Crystal	Space group	Case	Method	Remark	Result	expt.
ThCu5Sn	Pnma, no. 62	(112)-oriented surface	r2SCAN+rVV10	-	surface energy 1.79 J/m²	-
In5Se2S4	R-3m, no. 166	-	r2SCAN+rVV10	-	shear modulus 17 GPa; Young's modulus 46 GPa	-
monoclinic wolframite-type copper(II) tungstate	P2/c, no. 13	-	r2SCAN+U	-	volume 10.9 Å³ per atom	CuWO4 (P-1): volume 11.10 Å³/atom (diffraction)
Rb2Na2Sn2Sb2BrCl	R3m	-	HSE06+D3	-	volume 31.4 Å³ per atom	-
strontium tellurite	Pbcn, no. 60	-	r2SCANh	-	calculated least direct gap 4.43 eV; density 4.56 g/cm³; energy above competing phases 25 meV/atom	SrTeO3 (phase not stated): density 4.82 g/cm³
ordered In0.25Al0.75As	Pmn2_1, no. 31	(210)-oriented surface	r2SCAN+rVV10	-	surface energy 0.80 J/m²	-
Si8C7	C222, no. 21	-	r2SCAN	-	energy of formation -0.22 eV per atom	-
MgCrP2O7	C2, no. 5	-	r2SCAN+U	the crystal is unstable	energy given off in reacting with ice 0.76 eV per molecule	-
CaLa2Al2O7	I4/mmm	-	HSE06	-	calculated band gap 4.30 eV	-
Nd4TaN5	C2/m, no. 12	-	r2SCAN, for the best-conducting or the mean polarisation	-	energy of the lowest plasmon for the best-conducting or the mean polarisation 1.93 eV	-
Li2BaBiF6	Fm-3m, no. 225	-	r2SCAN	-	spin polarisation of the current, negative for the minority spin 99 %; lowest plasma frequency of any direction 2.31 eV; highest plasma frequency of any direction 2.31 eV; resistivity times mean free path 46.8 10⁻¹⁶ Ω m²; resistivity times mean free path, along the best axis 46.8 10⁻¹⁶ Ω m²; resistivity times mean free path, along the worst axis 46.8 10⁻¹⁶ Ω m²	-
Al2O3	C2/m	-	r2SCAN	-	bulk modulus 135 GPa	Al2O3 (phase not stated): bulk modulus 255 GPa